Calculated properties

formula; space group; case; theory; remark; result; lab value
CaF2-type NiSi2; -; -; SevenNet-0 (machine-learned potential); -; volume 13.4 Å³/atom; volume 13.17 Å³/atom (diffraction)
BiPb; P4/mmm; (110)-oriented surface, 10.0 Å film; PW91; doubtful: it includes the strain energy of another functional's geometry; surface energy 0.33 J/m2; -